Simulation summary

InAg$_{3}$ (space group I4/mmm, tetragonal) / revPBE / density of states within about 0.4 eV of the Fermi level 0.311 states/eV per atom
Ga7P6As (space group Cm) / GGA-PBE / calculated widest gap near the Fermi level 1.274 eV / calculated gap between filled and empty levels 1.274 eV
ZnSnO$_{3}$, thin film exposing the (001) face, about 12 Å thick, with S for the outermost O / GGA-PBE / electron affinity 5.8 eV
Al$_{6}$As$_{2}$PSb$_{3}$ (space group P31m, trigonal), neutral As vacancy, 36-atom cell / HSE (remark: doubtful) / net spin moment of the cell 1 μB
Ni (space group Im$\bar{3}$m, cubic) / GGA-PBEsol / volume 10 Å³/atom; vs lab value: Ni (Fm-3m): volume 10.94 Å³/atom (293 K, diffraction)
Cr, thin film exposing the (001) face, about 10 Å thick, with Ni for the outermost Cr / WC / density of states within about 0.2 eV of the Fermi level 1.203 states/eV per atom / spin polarisation near the Fermi level -3.91 % / largest spin moment on one atom 0.395 μB
TiMo (space group Cmmm, orthorhombic), (010) face, 7.0 Å film / PET-OMat-S (machine-learned potential) / surface energy 2.0 J/m2
HfTiO$_{4}$ (space group P4/nbm, tetragonal) / WC / volume 10 Å³/atom
ZrSnSe$_{4}$ (space group P$\bar{3}$m1, trigonal), neutral Se vacancy (next to 3 Sn), 24-atom cell / PBE+D3(BJ) / mean outward shift of the defect site's first shell of neighbours 0.021 Å / largest shift of a host atom 0.609 Å
IrNiGe$_{2}$ (space group Pmn2$_{1}$, orthorhombic), (100) face, 5.4 Å film / LDA / work function 5.0 eV
HfVTe$_{4}$ (space group P2/m, monoclinic), Nb substitutional on vanadium, 1 in 4 / vdW-DF-cx (remark: doubtful: it includes the strain energy of another functional's geometry) / substitution energy -0.3 eV
Zn$_{5}$S$_{3}$Se$_{2}$ (space group R3m, rhombohedral), (11$\bar{2}$0) face, 5.8 Å film / SevenNet-0 (machine-learned potential) / surface energy 0.4 J/m2